SOBr₂ (P2₁/m) / r2SCAN+D3(BJ)-ATM / volume per atom 27.1 Å^3/atom
ZnSnAsSb (R3m) / GGA-PBEsol (remark: without LO-TO splitting) / ω_max(Γ) 226 cm⁻¹
BaNi₂Pb₂O₇ (I4/mmm) / PBEsol+SOC (remark: not the ground state) / net spin moment 0.31 μ_B/atom
MgSO4 (Cmcm) / LDA (remark: doubtful: it includes the strain energy of another functional's geometry) / E_f -2.33 eV atom⁻¹; vs experiment: formation enthalpy = -1284.9 kJ/mol (298 K)
TaRh₂Ni (P4/mmm) / GGA-PBEsol / second-order elastic constant C13 215.8 GPa / second-order elastic constant C33 408.5 GPa / second-order elastic constant C44 166.6 GPa / intraband plasma frequency ωp (isotropic average) 4.338 eV / in-plane Drude plasma frequency 4.470 eV / bare c-axis plasma frequency ωp,c 4.060 eV
ordered ScZr₀.₅Ti₀.₅Ag₄ (I4/mmm) / AM05 / theoretical Eg 0.00 eV
Cu2ZnSiSe2Te2 (Fmm2) / HSE / volume per atom 24.2 Å^3/atom
PbCd₃S₂Te₂ (P3m1) / r²SCAN / crystal density 5.588 g/cm^3 / ⟨dNN⟩ 2.710 Å / lattice constant a 4.358 Å / c 15.61 Å / average nearest-neighbor distance at the 4-coordinate Pb site 3.055 Å
YTiInAl (P4mm) / LDA (remark: not the ground state) / volume per atom 19.9 Å^3/atom
ordered KCuSe₀.₂₅S₀.₇₅ (Imm2) / r²SCAN / electron effective mass 0.18 m0
RuRh₃ (Pmmm) / HSE / electronic DOS in a window of about ±0.2 eV centered on the Fermi energy 0.834 states/eV per atom
antimonselite (antimony selenide) / LDA (remark: without LO-TO splitting) / ω_max(Γ) 215 cm⁻¹; vs experiment: highest zone-centre phonon = 213 cm⁻¹ (at 300 K, by Raman spectroscopy, on a single crystal)